Simulation summary

crystal & space group & case & theory & remark & result & observed \\
\hline
MnCuCoAl & #216 & - & DFT (PBEsol) & - & Debye temperature (elastic) 428.1 K & - \\
TaCo$_{4}$ & #87 & - & SOGGA11 & doubtful: it relaxed to a cell whose proportions differ from the given one's by over 8% & density of electronic states g(E) within roughly 0.2 eV on either side of the Fermi level 1.504 states/eV per atom; spin polarization near the Fermi level -27.43 %; largest single-site spin moment (m$_{max}$) 1.063 μ_B & - \\
Pb$_{5}$SnSe$_{6}$ & #164 & +2% uniaxial strain along [0001] & DFT (PBEsol) & - & computed band gap 0.00 eV & - \\
Zr4MoGa3 & I4/mcm & at 4 GPa & PET-OMat-S (machine-learned potential) & - & average volume per atom 18.4 Å³ per atom & - \\
Cd6SnS3Se4 & Cm & - & DFT-LDA & doubtful: it includes the strain energy of another functional's geometry & E$_{form}$ -0.58 eV atom⁻¹ & - \\
Hf$_{2}$NiSi$_{2}$ & #12 & -2.4% biaxial strain in the (001) plane & DFT (PBEsol) & - & average volume per atom 14.8 Å³ per atom & - \\
YScTe & #129 & - & DFT-LDA & - & density of electronic states g(E) within roughly 0.2 eV on either side of the Fermi level 0.885 states/eV per atom & - \\
FePd$_{4}$Ni$_{4}$ & #12 & +2% biaxial strain in the (100) plane & DFT (PBEsol) & - & density of electronic states g(E) within roughly 0.2 eV on either side of the Fermi level 1.181 states/eV per atom; spin polarization near the Fermi level -73.50 %; largest single-site spin moment (m$_{max}$) 3.165 μ_B; elastic strain energy 11.43 meV atom⁻¹; average of the two in-plane principal stresses (tension taken as positive) 6.996 GPa & - \\
LaNi$_{2}$Sb$_{2}$ & #139 & - & SevenNet-0 (machine-learned potential) & - & E$_{form}$ -0.67 eV atom⁻¹ & - \\
Fe$_{5}$Sn$_{7}$ & #107 & - & PBEsol+DMFT & - & largest local d moment surviving at long times in the paramagnet 1.677 μ_B; largest instantaneous d-shell magnetic moment 2.252 μ_B; QP mass enhancement 3.578 & - \\
bcc elemental silver & - & +1.2% uniaxial strain along [001] & EAM (force field) & - & elastic strain energy -0.107 meV atom⁻¹; uniaxial stress (tension positive) -0.176 GPa & - \\
CTe$_{2}$ (carbon ditelluride) & #62 & - & r2SCAN+rVV10 & - & effective mass of electrons 0.80 m_0 & - \\
CuBiW$_{2}$O$_{8}$ & #1 & at 10 GPa & HSE06 hybrid DFT & - & computed min. direct gap 1.383 eV & CuBiW2O8 (P1) at ambient pressure: smallest direct gap 1.95 eV (powder, optical absorption) \\
Mg$_{3}$CdHf$_{4}$Co$_{6}$ & #6 & - & r2SCAN meta-GGA & - & density of electronic states g(E) within roughly 0.4 eV on either side of the Fermi level 0.770 states/eV per atom & - \\
YLiO$_{2}$ & #194 & - & DFT-LDA & - & second-order elastic constant C$_{44}$ -2.69 GPa & - \\
YNi$_{3}$B$_{2}$ & #191 & - & r2SCAN+rVV10 & doubtful: it includes the strain energy of another functional's geometry & E$_{form}$ -0.47 eV atom⁻¹ & - \\